Computed values

K3F2Cl (No. 164) | DFT (PBEsol) (remark: without LO-TO splitting) | highest Γ-point phonon frequency: 255 cm^-1
TaMoSe2Te2 (P3m1), -0.8% biaxial strain in the (0001) plane | BEEF-vdW | DOS near EF (about ±0.2 eV): 0.500 states/eV per atom | total energy per atom referenced to zero strain: 1.805 meV/atom | avg. in-plane stress (+ = tension): -1.275 GPa
Co3MoN4 (No. 31) | DFT-LDA (remark: doubtful: it includes the strain energy of another functional's geometry) | ΔHf: -0.34 eV/atom
RbBaF3 (No. 161) | LAK (remark: doubtful: it includes the strain energy of another functional's geometry) | ΔHf: -3.67 eV/atom
Zr3RhCu2Al3 (No. 189) | MACE-MPA-0 (machine-learned potential) (remark: without LO-TO splitting) | highest Γ-point phonon frequency: 294 cm^-1
TaPt2Se2S3Te (No. 8) | rVV10 | DOS near EF (about ±0.4 eV): 0.328 states/eV per atom | shear modulus (VRH average): 24.55 GPa | Young's modulus E in the Hill approximation: 61.89 GPa | maximum phonon frequency at Γ (simulation cell): 358.7 cm^-1 | alloy formation enthalpy from the Cm parent compounds TaPt2Se5Te and TaPt2S5Te: -31.20 meV/atom | Hill-averaged Poisson ratio: 0.260
GaIn3As4 (No. 10) | DFT-LDA | DOS near EF (about ±0.2 eV): 0.401 states/eV per atom
CaSn2S3 (No. 139) | DFT (PBEsol) (remark: without LO-TO splitting) | highest Γ-point phonon frequency: 218 cm^-1
SnCd4Se2Te3 (Cm), on the lattice of SnGe4Se2Te3 | DFT (PBEsol) | DOS near EF (about ±0.2 eV): 0.142 states/eV per atom
GdIrSi3 (No. 107) | PET-OMat-S (machine-learned potential) (remark: without LO-TO splitting) | highest Γ-point phonon frequency: 406 cm^-1
MgCu2SiTe3Se (No. 8) | HISS+SOC | polycrystalline shear wave velocity: 2.177 km s⁻¹ | Debye temperature (elastic): 243.6 K
PdZr2 (No. 140) | r2SCAN+SOC | volume: 20.1 Å³/atom [expt.: PdZr2 (I4/mmm): volume 19.87 Å³/atom (diffraction)]
HfAu2Al (No. 194) | PET-OMat-S (machine-learned potential) | ΔHf: -0.51 eV/atom
Ge2SiN4 (No. 160) | PET-MAD-S 1.6 (machine-learned potential) | volume: 9.3 Å³/atom
BeCdHgS3 (P3m1) | WC | harmonic mean of the directional hole effective masses: 0.313 m0
BaLaO (No. 129) | r2SCAN meta-GGA | lattice constant a: 4.208 Å | lattice constant c: 13.67 Å | theoretical density: 4.009 g/cm3 | average nearest-neighbor distance: 2.995 Å
LiO2Cl (No. 63) | DFT (PBEsol) | volume: 14.1 Å³/atom [expt.: LiO2Cl (P42/ncm): volume 14.35 Å³/atom (293 K, diffraction)]
MgHg2Zn3S6 (Cm) | SevenNet-0 (machine-learned potential) | ΔHf: -0.66 eV/atom
PtTe2 (Pa-3) | PET-OMAD-S (machine-learned potential) | volume: 23.9 Å³/atom [expt.: PtTe2 (P-3m1): volume 24.43 Å³/atom (diffraction)]
ZrRhPt (P63/mmc) | vdW-DF-cx | ΔHf: -0.90 eV/atom
InSnIBr2 (No. 12) | r2SCAN meta-GGA | ΔHf: -0.82 eV/atom
InGa4P2Sb3 (No. 119) | r2SCAN meta-GGA | Debye temperature (elastic): 294.4 K
BaZn (No. 221) | PBEsol+SOC (remark: without LO-TO splitting) | highest Γ-point phonon frequency: 104 cm^-1
SiS (No. 36), +3% biaxial strain in the (010) plane | rVV10 | lattice constant a: 3.457 Å | unit-cell parameter b: 13.02 Å | lattice constant c: 4.093 Å | theoretical density: 2.168 g/cm3 | average nearest-neighbor distance: 2.201 Å | minimum first-shell coordination distance d_min of S: 2.201 Å [expt.: unstrained SiS (phase not stated): density 1.853 g/cm³ (288 K)]